DFT results

When a (110)-oriented BeCdO2 surface (I-42d, tetragonal) (6.5 Å film) is calculated with HSE06 hybrid DFT, the ionization potential is 6.66 eV.

We ran LDA+U+SOC on the (0001) surface of Li2NiO2 (P-3m1) (14.8 Å film) and found that its ionization potential is 3.58 eV.

We ran HSE06 hybrid DFT on the (100) surface of SnS (I4/m) (11.1 Å film) and found that its ionization potential is 5.53 eV. As measured, SnS (Pnma) has an ionisation energy of 4.71 eV (single crystal, (100) face, XPS valence band edge and secondary electron cutoff).

We ran HISS on a (010) film of MgCdS2 (about 13 Å thick) and found that its ionization potential is 6.14 eV.

When a (010)-oriented NaCNS surface (Pnma, orthorhombic) (10.0 Å film) is calculated with r2SCAN meta-GGA, the ionization potential is 5.96 eV.

When a (001)-oriented beryllium diphosphide surface (C2/c, monoclinic) (3.7 Å film) is calculated with HISS, the ionization potential is 3.95 eV.

When a (11-20)-oriented In2GeSTe2 surface (P3m1, trigonal) (6.2 Å film) is calculated with r2SCAN meta-GGA, the ionization potential is 4.57 eV.

We ran HSE06 hybrid DFT on a (110)-oriented cadmium polonide surface (F-43m, cubic) (7.1 Å film) and found that its ionization potential is 5.28 eV.

We ran mBEEF on a (010)-oriented ordered Ga0.4Al0.6P0.2As0.8 surface (Imm2, orthorhombic) (8.0 Å film) and found that its ionization potential is 5.74 eV.

When a (110)-oriented c-boron monoarsenide surface (11.8 Å film) is calculated with r2SCAN meta-GGA, the ionization potential is 5.32 eV.

We ran HSE06 hybrid DFT on a (010)-oriented CsMgTlTe2 surface (C2/m, monoclinic) (9.4 Å film) and found that its ionization potential is 4.67 eV.

When a (100)-oriented VAlO3 surface (P2_1/m, monoclinic) (9.8 Å film) is calculated with r2SCAN+D3(BJ) (remark: not the ground state), the ionization potential is 4.96 eV.